Computed values

[r²SCAN] Ti3VCrN5 (No. 160) (remark: doubtful): volume = 9 Å³ per atom
[BEEF-vdW] SnPd (Pnma): volume = 20 Å³ per atom; vs experimental value: volume 18.74 Å³/atom (diffraction)
[r²SCAN] TaTi2O6 (No. 149): volume = 11 Å³ per atom
[r²SCAN] NiPt3Si8 (No. 221), -1.2% biaxial strain in the (110) plane: volume = 15 Å³ per atom
[PBEsol] BaZrAs2 (No. 194): volume = 26 Å³ per atom
[r²SCAN] In2Ge5 (No. 166): volume = 22 Å³ per atom
[PBEsol] TaWSi2 (No. 166): volume = 16 Å³ per atom
[SevenNet-0 (machine-learned potential)] WSn2 (Fddd): volume = 21 Å³ per atom